Formula  Space group  System  Method  Remark  Result  experiment
Zn2SSe  P3m1, #156  +0.75% biaxial strain in the (0001) plane  DFT (PBEsol)  -  conduction-band effective mass 0.14 mₑ  -
VCuLa2S6  Fm-3m, #225  -  DFT (PBEsol)  -  heat of formation -1.2 eV per atom  -
HfSi3O8  P3m1, #156  -  DFT (PBEsol)  -  calculated energy band gap 4.6 eV  -
AlFe3Si  Pm-3m, #221  -  DFT (PBE)  doubtful: it includes the strain energy of another functional's geometry  heat of formation 0.5 eV per atom  -
BiV3Sb  R-3m, #166  -0.5% biaxial strain in the (0001) plane  DFT (PBEsol)  -  DOS near EF (about ±0.2 eV) 1.044 states/eV per atom; strain energy per atom 0.569 meV/atom; direction-averaged in-plane stress σip (positive for tension) -1.143 GPa  -
Ru6NbTa  P4/mmm, #123  -  PET-OMat-S (machine-learned potential)  -  modulus of rigidity (Hill average) 114.8 GPa; Young's modulus (Voigt–Reuss–Hill average) 299.1 GPa; elastic stiffness coefficient c11 351.3 GPa; elastic stiffness coefficient c12 203.9 GPa; elastic stiffness coefficient c13 204.3 GPa; elastic stiffness coefficient c33 351.7 GPa  -
Hf2Ba2N3F3  P4mm, #99  -  PET-MAD-S 1.6 (machine-learned potential)  doubtful: it relaxed to a cell whose proportions differ from the given one's by over 8%  softest optical mode frequency at q = 0 (negative if unstable) 58.85 1/cm  -
Zn3PbSeSTe2  Cm, #8  on the lattice of CdZn3SeSTe2  DFT-LDA  -  calculated lowest direct band-gap energy E_dir 1.143 eV  -
MoWSe4  P-6m2, #187  +0.5% biaxial strain in the (0001) plane  PBE+D3(BJ)  -  volume 20 Å³/atom  -
Cs2TlBiBr6  Fm-3m  -0.8% biaxial strain in the (001) plane  DFT (PBE)  -  calculated energy band gap 1.7 eV  -
Cd2RhMn  Fm-3m, #225  -  DFT (PBEsol)  -  magnetic moment 0.9 μB/atom  -
zinc-blende GaAs  -  -  PBE+D3(BJ)  -  modulus of rigidity (Hill average) 41.89 GPa; Young's modulus (Voigt–Reuss–Hill average) 104.2 GPa; elastic stiffness coefficient c11 106.4 GPa; elastic stiffness coefficient c12 48.72 GPa; elastic stiffness coefficient c44 53.82 GPa  shear modulus 46.6 GPa, Young's modulus 120 GPa (zincblende), C11 119 GPa (cubic, 298 K), C12 53.2 GPa (zincblende, single crystal, pure), C44 59.4 GPa (zinc blende, 300 K)
Ni6FeMn  P4/mmm, #123  -  WC  -  magnetic moment 1.3 μB/atom  -
GeSn5N8  Pm, #6  -  SevenNet-0 (machine-learned potential)  -  volume 17 Å³/atom  -
CuCoNb2  Pm, #6  -  PET-OMat-S (machine-learned potential)  -  softest optical mode frequency at q = 0 (negative if unstable) 111.0 1/cm  -
alpha-quartz SiO2  P3_221, #154  +1% uniaxial strain along [0001]  DFT (PBEsol)  -  average Poisson strain -0.112 %  -
Ni4PdPtMn2  Pmmm, #47  -  MACE-MPA-0 (machine-learned potential)  -  softest optical mode frequency at q = 0 (negative if unstable) 103.5 1/cm  -
BaPbSn2O6  Amm2  -  DFT (PBEsol)  doubtful: it includes the strain energy of another functional's geometry  heat of formation -1.9 eV per atom  -
SnHfS4  P2/m, #10  -  PBE+D3(BJ)  -  a 5.789 angstrom; lattice parameter b 3.625 angstrom; lattice parameter c 6.359 angstrom; crystal density 5.297 g/cm3; mean NN distance 2.547 angstrom; conventional-cell β 91.61 °  -
Ga2Cd3Pt3  Pmm2, #25  -  SevenNet-l3i5 (machine-learned potential)  without LO-TO splitting  highest optical phonon frequency at Γ 278 1/cm  -
SnMgN2  P3m1, #156  -  LAK  -  calculated lowest direct band-gap energy E_dir 0.237 eV  SnMgN2 (alloy, Fm-3m): band gap 2.3 eV
HgCd2S3  I-4m2, #119  +2% biaxial strain in the (001) plane  DFT (PBEsol)  -  volume 25 Å³/atom  -
ω-Ta  P6/mmm, #191  -  SCAN  -  DOS near EF (about ±0.2 eV) 0.952 states/eV per atom; Fermi-surface average of vF 5.099 10⁵ m/s  -
cubic BiLi3  -  -  DFT (PBE)  -  a 6.715 angstrom; crystal density 5.041 g/cm3; mean NN distance 2.908 angstrom  a = 6.722 Å (Fe3Si type), density 5.03 g/cm³ (cubic, X-ray)